Simulation summary

Q: What does LAK give for Te_As (site 1 of 2) in Al5As3Sb2 [Cm] (site fraction 1/15)?
A: The calculated max. energy gap near EF is 1.317 eV and the calculated electronic gap between occupied and empty levels is 0.000 eV.

Q: What does HSE06 give for O_H (12-fold site) in Ba2BrH3 [P-3m1] (x_O = 8.33%) (remark: doubtful)?
A: The calculated max. energy gap near EF is 3.106 eV, the total magnetization of the cell is 0.500 Bohr magnetons and the largest on-site spin moment is 0.125 Bohr magnetons.

Q: What does B3LYP give for I substituting for Br (4-fold site) in RbCu2Br3 [Cmcm] (1 in 12)?
A: The calculated max. energy gap near EF is 3.470 eV and the calculated electronic gap between occupied and empty levels is 3.470 eV.

Task: estimate the WC result for In_Zr in O9Pb3TiZr2 [Cm] (site fraction 1/6).
Answer: calculated max. energy gap near EF 2.462 eV and calculated electronic gap between occupied and empty levels 0.000 eV

Q: What does HSE06 give for Al7AsGaN7 [Pm] (remark: doubtful)?
A: The calculated max. energy gap near EF is 0.649 eV.

Q: What does LC-ωPBE give for GaLa2N3 [C2/c]?
A: The calculated max. energy gap near EF is 7.543 eV and the calculated electronic gap between occupied and empty levels is 7.543 eV.

Q: What does DD-r2SCANH give for IORb3 [Pm-3m]?
A: The calculated max. energy gap near EF is 3.239 eV and the calculated electronic gap between occupied and empty levels is 3.239 eV.

Q: What does HSE06 give for La substituting for Ba (10-fold site) in BaS3 [P21212] (1 in 8) (remark: doubtful)?
A: The calculated max. energy gap near EF is 1.258 eV and the total magnetization of the cell is 1 Bohr magnetons.
Experiment gives BaS3 (P-421m) a band gap of 2.6 eV (film, 295 K, optical transmission).